First-principles data

Calculations on the (010) CuAgS2 surface (space group P21/c) (9.5 Å film) with DFT-PBEsol yield a DOS within ~0.2 eV of E_F of 0.685 states/eV per atom.
With DFT-PBEsol, we obtain for the (001) Ir2SbAsS2 surface (space group P21) (5.9 Å film) an average nearest-neighbour interatomic distance of 2.351 angstrom, a z_max − z_min of the slab's atomic positions of 4.606 angstrom and a shortest interatomic distance d_min of 2.280 angstrom.
With DFT (r2SCAN), we obtain for a zinc atom occupying an indium lattice site (next to 1 Au, 10 Co and 3 In) in In4AuCo7 (space group P2/m) (1 in 8) a cell parameter a of 5.346 angstrom, a b of 4.278 angstrom, a unit-cell parameter c of 7.533 angstrom, an average distance from the dopant site to its 14 nearest neighbors of 2.764 angstrom and a volume change per atom of -0.127 %.
Calculations on the (110) CuAg surface (space group P4/nmm) (4.0 Å film) with DFT (LDA) (remark: doubtful: it includes the strain energy of another functional's geometry) yield a surface energy per unit area of 1.52 J/m^2.
Calculations on a sheet of VCrBr5Cl with DFT-PBE (remark: doubtful) yield an E_vac − E_CBM of 5.42 eV.
With DFT-PBE, we obtain for a phosphorus atom occupying a nitrogen lattice site (next to 2 Nb and 3 Ta) in ordered Ta0.5Nb0.5N (space group P-6) (1 in 18) (remark: doubtful: it includes the strain energy of another functional's geometry) a substitution energy of 3.82 eV.
With DFT-PBE, we obtain for SnHgCu2S4 (space group I-42m) a cell parameter a of 5.643 angstrom and a unit-cell parameter c of 11.05 angstrom. When it is measured, a = 5.582, c = 10.893 Å (powder XRD).
Calculations on an arsenic atom occupying a sulfur lattice site in ordered Ag2S0.5Se0.5 (space group Amm2) (1 in 4) with DFT-PBE yield a cell parameter a of 8.099 angstrom, a b of 4.533 angstrom, a unit-cell parameter c of 7.866 angstrom, an average distance from the dopant site to its 5 nearest neighbors of 2.572 angstrom and a volume change per atom of 1.725 %.
Calculations on ordered W0.5Mo0.5 (space group Amm2) with DFT (r2SCAN) yield a cell parameter a of 4.472 angstrom, a b of 3.165 angstrom, a unit-cell parameter c of 13.43 angstrom, a crystallographic density D_x of 14.67 g/cm³, an average nearest-neighbour interatomic distance of 2.738 angstrom and an average bond length from Mo to its 8 closest atoms of 2.740 angstrom.
With optB88-vdW, we obtain for a two-dimensional (2D) nanosheet of ordered W0.5Mo0.5Se2 (space group Pmmn) (2 layers) a VBM depth below vacuum of 5.19 eV.
With r²SCAN+SOC, we obtain for a (001) slab of cuprostibite (dicopper antimonide) (6.1 Å film) a DOS within ~0.2 eV of E_F of 0.347 states/eV per atom.
With GFN1-xTB (tight binding), we obtain for a neutral molybdenum-on-selenium antisite (next to 3 Mo) in NbMoSe4 (space group P-6m2) (24-atom cell) (remark: doubtful: it relaxed to a cell whose proportions differ from the given one's by over 8%) a DOS within ~0.4 eV of E_F of 0.689 states/eV per atom.
Calculations on a two-dimensional (2D) nanosheet of alpha-stannous selenide (4 layers) with DFT (r2SCAN) yield an E_vac − E_CBM of 3.60 eV. Measurements on SnSe (orthorhombic (GeS-type, Pnma)) find an electron affinity of 4.03 eV ((100) face, photoemission plus optical absorption).
Calculations on the (001) ullmannite-type PdSbS surface (space group P213) (9.4 Å film) with DFT-PBEsol yield a DOS within ~0.2 eV of E_F of 0.441 states/eV per atom.
Calculations on a neutral tin vacancy defect in a sheet of ordered Sn0.5Ge0.5Se2 (36-atom cell) with RPBE yield a vacuum work function of 5.44 eV.
Calculations on an oxygen atom occupying a nitrogen lattice site (next to 5 Sc and 1 Y) in Sc2YN3 (space group Cmcm) (1 in 12) with DFT-PBE yield a calculated ε(lowest unoccupied) − ε(highest occupied) of 0.000 eV.